Simulation summary

Task: estimate the PBEsol+DMFT result for Pd (R-3m).
Answer: largest lasting magnetic moment of any d shell in the paramagnetic regime 0.142 μ_B, instantaneous d-shell moment (maximum over sites) 0.735 μ_B and quasi-particle mass in units of the bare band mass 1.303

Q: What does PET-MAD-S 1.6 (machine-learned potential) give for BaCaSiS4 (P21/m)?
A: The ΔHf is -1.9 eV atom⁻¹.

Task: estimate the r2SCAN+D3(BJ) result for monoclinic As4SOSe4 (Cm).
Answer: hole effective mass (harmonic mean over directions) 0.756 m₀ and highest phonon frequency at q = 0 for the cell used in the calculation 648.3 cm-1

Task: estimate the rMS-RPBEl result for cubic beryllium peroxide (Pa-3) (-1% biaxial strain in the (001) plane).
Answer: volume 7 Å3/atom

Task: estimate the hybrid DFT (HSE06) result for monoclinic LaYIr2Al (C2).
Answer: N(E) within ~0.4 eV of EF 0.430 states/eV per atom

Q: What does PET-MAD-S 1.6 (machine-learned potential) give for monoclinic AgBS2 (C2/m) (remark: without LO-TO splitting)?
A: The top zone-centre optical mode is 858 cm-1.

Q: What does DFT (PBEsol) give for monoclinic Y6Zn4GaSn (C2/m)?
A: The ΔHf is -0.5 eV atom⁻¹.

Task: estimate the hybrid DFT (HSE06) result for thortveitite-type scandium digermanate.
Answer: a 6.545 Å, unit cell dimension b 8.719 Å, lattice constant c 4.923 Å, ρ_calc 4.208 g/cm^3, ⟨dNN⟩ 1.803 Å and interaxial angle β in the conventional cell 102.7 deg

Q: What does DFT-LDA give for orthorhombic ZrRhPdCu (Pmmm) (remark: doubtful: it includes the strain energy of another functional's geometry)?
A: The ΔHf is -0.7 eV atom⁻¹.

Q: What does TASK give for rhombohedral Cd2Zn4S5Se (R3m)?
A: The hole effective mass (harmonic mean over directions) is 0.528 m₀.

Task: estimate the hybrid DFT (HSE06) result for VPd2Pt (P4/mmm) (remark: without LO-TO splitting).
Answer: top zone-centre optical mode 215 cm-1

Task: estimate the r2SCAN+D3(BJ) result for monoclinic Bi4SSeTe4 (Pm).
Answer: electron band mass 0.18 m₀

Q: What does optPBE-vdW give for orthorhombic stannous sulfide (Pnma) (+2% uniaxial strain along [001])?
A: The calculated band gap is 1.1 eV.
In the lab, unstrained SnS (alpha-SnS, orthorhombic Pnma) shows a band gap of 1.05 eV.

Task: estimate the PET-OMAD-S (machine-learned potential) result for hexagonal TiMo2AlC2 (P6_3/mmc).
Answer: second-order elastic constant C44 152.9 GPa, Poisson's ratio (Hill) 0.246, polycrystalline longitudinal sound velocity 7.472 km/s, S-wave velocity of the polycrystalline material 4.335 km/s and θD from the mean sound velocity 627.8 K

Task: estimate the DFT-LDA result for GeSnS2 (Amm2).
Answer: volume 21 Å3/atom

Q: What does DFT (r2SCAN) give for tetragonal Ti3Au (P4/mmm) (remark: without LO-TO splitting)?
A: The top zone-centre optical mode is 272 cm-1.